First-principles data

rhombohedral AlInPAs [R3m, no. 160] was studied in PBE, where its volume equals 24.9 Å³ per atom.
GaAs [Fm-3m] (on the lattice of InAs) was studied in PBEsol (remark: without LO-TO splitting), where its highest zone-center phonon equals 34 cm⁻¹. Experiment gives unstrained GaAs (F-43m) a highest zone-centre phonon of 269.1 cm⁻¹ (polycrystal, 295 K, micro-Raman).
La2AgZnSb4 [P-4m2] was studied in r2SCAN, where its lattice constant a equals 4.438 Å, its lattice constant c equals 10.83 Å, its density equals 7.298 g/cm³, its mean distance to the nearest neighbour equals 3.038 Å, its shortest distance from La to its first shell of neighbours equals 3.343 Å and its longest distance from La to its first shell of neighbours equals 3.665 Å.
A sheet of BAs was studied in PBEsol, where its ionization energy equals 4.97 eV.